DFT results

1. Cr2I5Cl, two-dimensional crystal: r²SCAN (remark: doubtful) conduction band minimum below the vacuum level 4.82 eV
2. AlGaO3, (100) surface slab, about 12 Å thick, orientation given in the ordered crystal's axes, with indium in place of the outermost aluminum: HSE06@PBE calculated min. direct gap 3.816 eV
3. phosgenite-type Pb2CO3Br2, point defect Cl_{Br} (13-fold site), substitution level 1/8: GGA-PBEsol cell length a 8.268 Å, unit-cell edge length c 8.995 Å, doped-site bond distance d_avg, averaged over the 13 nearest neighbours 3.499 Å, volumetric strain based on volume per atom -0.900 %
4. Ga3AsSb2 (Imm2): MACE-MPA-0 (machine-learned potential) volume per atom 27.7 Å³ per atom
5. Bi3SbTe6 (Cm), Br substituting for Te (site 3 of 6), 1 in 18: PET-OMat-S (machine-learned potential) (remark: doubtful: it includes the strain energy of another functional's geometry) energy of substitution -0.67 eV
6. Sr2TeSe (P4/mmm, no. 123): WC volume per atom 33.1 Å³ per atom
7. Ru3Mo (Fm-3m, no. 225): GGA-PBE magnetic moment per atom 0.56 μB per atom
8. Zn5S4Se (010) surface (Cm, no. 8), 5.7 Å thick: GGA-PBEsol γ_surf 0.53 J/m^2
9. Al2ZnSe4 (I-4, no. 82), point defect V_{Al}^0 (site 1 of 2), 35-atom supercell, elemental reference states: SevenNet-l3i5+D3(BJ) (machine-learned potential) (remark: doubtful) defect formation energy 3.90 eV
10. Zn3S2Se (11-20) surface (P3m1, no. 156), 7.7 Å thick: HSE conduction band minimum below the vacuum level 3.13 eV
11. Ti3ZrSi4 (Pm, no. 6), point defect Mg_{Ti} (site 2 of 3), substitution level 1/12: GGA-PBE cell length a 5.120 Å, b lattice parameter 3.686 Å, unit-cell edge length c 6.721 Å, doped-site bond distance d_avg, averaged over the 7 nearest neighbours 2.704 Å, volumetric strain based on volume per atom 1.070 %
12. Hg3Cd2ZnS3Te3 (Cm, no. 8): GGA-PBEsol volume per atom 28.5 Å³ per atom
13. FeSe (P4/nmm), sheet, 3 layers: GGA-PBEsol (remark: doubtful) work function Φ 4.40 eV; vs measured: FeSe (P4/nmm): work function = 5.05 eV (on the (001) face, by laser photoemission, on a cleaved crystal)
14. Au5Sr (P6/mmm, no. 191), point defect V_{Sr}^0, 54-atom simulation cell, Au-rich chemical potentials: PET-MAD-S 1.6 (machine-learned potential) defect formation energy 0.57 eV
15. Sn3Se4S2 (P-1), sheet, 1 layer: PBE+D3(BJ) IP 6.17 eV
16. MnP-type CrP: MACE-MPA-0 (machine-learned potential) heat of formation -0.56 eV atom⁻¹; vs measured: formation enthalpy = -124.2 kJ/mol (298.15 K, chemical vapour transport equilibria)
17. cubic CdS (F-43m, no. 216): r²SCAN calculated max. energy gap near E_F 1.315 eV, calculated energy gap between occupied and unoccupied states 1.315 eV; vs measured: band gap = 2.5 eV
18. WSeS (P-6m2), Cl substituting for S, 1 in 8: PBE+D3(BJ) cell length a 3.218 Å, unit-cell edge length c 12.48 Å, doped-site bond distance d_avg, averaged over the 3 nearest neighbours 2.537 Å, volumetric strain based on volume per atom 0.300 %
19. corundum-type Ga2O3 (0001) surface, 6.7 Å thick: HSE06@PBE calculated min. direct gap 4.943 eV; vs measured: bulk Ga2O3 (α (corundum), R-3c): smallest direct gap = 5.3 eV
20. AlGa2Sb3 (Imm2, no. 44): HSE06@PBE calculated energy gap 1.14 eV
21. WGeSi (I4mm, no. 107), point defect V_{W}^0, 27-atom host supercell: DFT-LDA near-Fermi-level density of states (DOS, window half-width ≈ 0.4 eV) 0.200 states/eV per atom
22. GeSi3O8 (C2, no. 5), point defect V_{O}^0 (site 1 of 4), 24-atom host supercell: r²SCAN mean outward displacement of first-shell atoms from the defect site -0.294 Å, maximum host-atom displacement 0.770 Å
23. FeB-type YNi (Pnma), (010) surface, 4.1 Å film: GGA-PBEsol γ_surf 1.38 J/m^2
24. NiCu2Al3 (P2/m): GGA-PBE cell length a 5.113 Å, b lattice parameter 4.152 Å, unit-cell edge length c 7.263 Å